Calculated properties

| Compound | Symmetry | Functional | Computed E_gap [eV] | experimental value |
|---|---|---|---|---|
| CeCl2F6 | Imm2 | HSE | 2.01 | - |
| AuAl8 | #65 | r²SCAN | 0.00 | - |
| Ga4(NH3)(NH2)Cl9 | P1 | HSE | 5.16 | - |
| Na2Ti2O4(OH)2·H2O | #3 | HSE | 3.57 | - |
| NaHSe | #26 | r²SCAN | 2.75 | - |
| BaCu2GeS4 | #121 | HSE | 1.95 | BaCu2GeS4 (trigonal): band gap = 2.47 eV |
| Ge2SbTe2I3 | #160 | HSE | 1.51 | - |
| wurtzite GaSb | #186 | DD-RSH-CAM with spin-orbit coupling | 0.59 | GaSb (P63mc): band gap = 0.84 eV (nanostructure, monochromated valence EELS onset) |